Computed values

formula & space group & case & method & remark & calculated band gap [eV] & lab value \\
\hline
hafnium germanide HfGe & Fm-3m & - & HSE12s+SOC & - & 0.0 & HfGe (Pnma): band gap 0 eV (metallic, no gap) \\
intermetallic Zr2MoCu & Fm-3m & - & optB88-vdW & - & 0.0 & - \\
SrSiO3 & Pm-3m & at 10 GPa & HSE06 & - & 5.4 & - \\
antiperovskite Co3CuN & - & - & PBEsol+DMFT & - & 0.0 & - \\
Ni5Pb & R32 & - & PBEsol+DMFT & - & 0.0 & - \\
MnPtF6 & R-3 & +3% uniaxial strain along [11-20] & PBEsol+DMFT & - & 2.8 & - \\
copper tin chloride Cu2SnCl6 & R-3 & - & revPBE0 & - & 3.1 & - \\
SnGe8Pb3 & Pmm2 & P = 1 GPa & HSE06 & - & 0.0 & - \\
intermetallic BaIr2Sn2 & I4/mmm & - & HSE06 & - & 0.0 & - \\
BeO & P42/mnm & - & WC & - & 6.9 & BeO (P63mc): band gap 10.4 eV \\
aluminum bismuth oxide AlBiO4 & Cmmm & - & r2SCAN & - & 0.4 & - \\
ZnWO4 & P2/c & -1.2% uniaxial strain along [001] & TASK & - & 3.7 & - \\
Rb2Li2TeSe & Imma & - & LDA & - & 2.3 & - \\
FrLiZnTeSe & C2221 & - & HSE06 & - & 2.5 & - \\
scandium rhodium copper silicide ScRhCuSi & F-43m & fixed ScRhCuAl cell & PBEsol & - & 0.0 & - \\
Ga3AlBAs5 & R3m & - & r2SCAN & - & 0.3 & - \\
intermetallic Ta2Cu3IrAl2 & P4mm & - & HISS & - & 0.0 & - \\
calcium bismuth titanium oxide CaBi2TiO6 & R3 & P = 6 GPa & HSE06 & - & 4.0 & - \\
cesium silver bromide Cs3AgBr2 & I4/mmm & - & MS0 & - & 1.9 & - \\
Ba4Pt & Pm-3m & - & SG4 & - & 0.0 & - \\
Mn2PtGe & P4/mmm & -3.6% uniaxial strain along [100], other dimensions held & SCAN & - & 0.0 & - \\
lead tin selenide Pb3SnSe4 & R-3m & - & LDA & doubtful: the gap is so narrow that the bands may be crossed or inverted & 0.0 & - \\
intermetallic Ca4Co & Pm-3m & - & r²SCAN+rVV10 & - & 0.0 & - \\
sodium iridium sulfide NaIrS2 & P-3m1 & - & PBEsol & - & 1.0 & - \\
TiHfSSe3 & P3m1 & - & PBEsol & - & 0.0 & - \\
scandium indium nitride Sc4In3N7 & Immm & - & HSE06 & - & 2.6 & - \\
cesium gold iodide Cs2AuI & Fm-3m & - & ωB97X & - & 7.4 & - \\
intermetallic MgYAu2Cd2 & P-3m1 & +1.5% biaxial strain parallel to (0001), zero out-of-plane strain & HSE06 & - & 0.0 & - \\
lithium silver lead iodide LiAgPb2I6 & R3 & P = 6 GPa & r2SCAN & - & 2.8 & - \\
rubidium sodium gold phosphide RbNa4AuP2 & R-3m & - & SCAN+rVV10 & - & 0.7 & - \\
ZrNbFe2 & P4/mmm & - & HSE06 & - & 0.0 & - \\
zinc tin fluoride ZnSnF6 & P312 & - & QSGW & - & 10.0 & - \\